Simulation summary

Cd2Se3Zn (Cc) by DFT-HSE06 => computed minimum direct band gap 1.75 eV [lab value: Cd2Se3Zn (alloy, P63mc): band gap 1.99 eV (295 K, photoluminescence)]
β-ferric oxide by r2SCAN+U => net magnetic moment μ 0.00 μB/atom [lab value: Fe2O3 (maghemite (γ)): saturation moment per atom 0.5 μB]
Ge2MnTe4 (R-3m) by r2SCAN+U+rVV10 => energy of exfoliation 21.5 meV Å⁻², non-dispersion part of the exfoliation energy 6 meV Å⁻²
AlGa2N3 (Imm2) by DFT-HSE06 => computed minimum direct band gap 3.77 eV [lab value: AlGa2N3 (alloy, P63mc): band gap 4.09 eV (film, photoluminescence peak)]
GeLaRh (P4/nmm), (001) slab by DFT-r2SCAN => surface energy per unit area 0.42 J/m²
Ag2SiTe3 (Imm2), (011) surface by r2SCAN+rVV10 => surface energy per unit area 0.38 J/m²
NaGaO2 (sodium gallate) (Pna21), (100) slab, atoms: as cut by HSE06, as a correction to r2SCAN+rVV10 => HSE06-calculated ionization energy (IE) 7.25 eV, electron affinity (EA) from the HSE06 hybrid functional 2.56 eV
Lu2MoO6 (C2/c) by DFT-HSE06 => computed band gap Eg 3.45 eV
Al4O8Si (C2/m) by DFT-PBEsol => ρ 3.52 g/cm³, decomposition energy (negative if stable) 53 meV per atom [lab value: Al4O8Si (2:1 mullite, Pbam): density 3.125 g/cm³ (298 K, X-ray diffraction)]
MnFeSiO4 (Pnma) by r2SCAN+U => net magnetic moment μ 0.00 μB/atom
SbScSe3 (P21/m) by r2SCAN+rVV10 => computed band gap Eg 0.77 eV
GdNi2Sn (Pmma), (001) slab by DFT-r2SCAN => vacuum work function 3.89 eV
cubic tantalum carbide, (100) slab, sites: 1 by RPA, on RPBE's structures => E_ads(F) from the RPA -1.38 eV
Mn3Nb6O11 (P-3m1) by r2SCAN+U (remark: the magnetic order is undecided) => net magnetic moment μ 0.00 μB/atom
Ag8GaZn2 (C2/m), (51-1) slab by DFT-r2SCAN => surface energy per unit area 0.90 J/m²
GaAsSe (Pbam) by r2SCAN+rVV10 => rigidity modulus 16 GPa, Young's modulus 39 GPa